## HfZr4O10 [I4/m], +1% biaxial strain in the (100) plane
PBE results
volume per atom: 11.3 Å³/atom

## LiCuIn2Se4 [I-4]
PBEsol results
heat of formation: -0.62 eV atom⁻¹

## C1 Ge7 Si8 [Amm2, #38], +1% uniaxial deformation along [100]
GFN1-xTB (tight binding) results
strain-induced change in total energy: 0.723 meV per atom
uniaxial stress σ (positive in tension): 1.082 GPa

## ordered Sc0.5Al0.5N [P4/mmm, #123]
SCAN results
electron effective mass: 0.28 m0

## Be5 Hg2 S6 Te1 [R3m, #160]
PET-OMat-S (machine-learned potential) results
polycrystalline shear modulus in the Voigt-Reuss-Hill approximation: 32.65 GPa
Young's modulus (Voigt–Reuss–Hill average): 84.16 GPa
elastic stiffness constant C11: 103.0 GPa
elastic stiffness constant C12: 38.25 GPa
elastic stiffness constant C13: 41.13 GPa
elastic stiffness constant C33: 164.8 GPa

## Bi2 In2 Ni1 [I4mm, #107]
r2SCAN results
mean density of states in a window of roughly ±0.2 eV centred on EF: 0.530 states/eV per atom

## Ta1 W7 [P2/m, #10]
PET-OMat-S (machine-learned potential) results
polycrystalline shear modulus in the Voigt-Reuss-Hill approximation: 124.6 GPa
Young's modulus (Voigt–Reuss–Hill average): 325.7 GPa
Poisson's ratio (Voigt–Reuss–Hill average): 0.307
vL (polycrystal): 4.904 km/s
transverse wave speed cT in a polycrystalline solid: 2.588 km/s
elastic Debye temperature θD: 339.2 K

## InAg3Se2 [Pmmm], on the lattice of InNa3Se2
LDA results
mean nearest-neighbour distance: 2.700 angstrom
average distance from the Ag site to the atoms in its nearest-neighbour shell: 2.830 angstrom

## BaPbHf2O6 [P4/mmm], -2.4% biaxial strain in the (001) plane, other dimensions held
PET-OMAD-S (machine-learned potential) results
strain-induced change in total energy: 23.08 meV per atom
direction-averaged in-plane stress σip (positive for tension): -11.68 GPa

## zinc blende NbN [F-43m, #216]
SevenNet-l3i5 (machine-learned potential) results
volume per atom: 13.7 Å³/atom
experimental value: NbN (Fm-3m): volume 10.57 Å³/atom (diffraction)

## BP, sheet
PBEsol results
in-plane ⟨Y2D⟩: 135.8 N/m

## Bi1 I1 Nb1 [P3m1, #156]
LDA results
volume per atom: 26.8 Å³/atom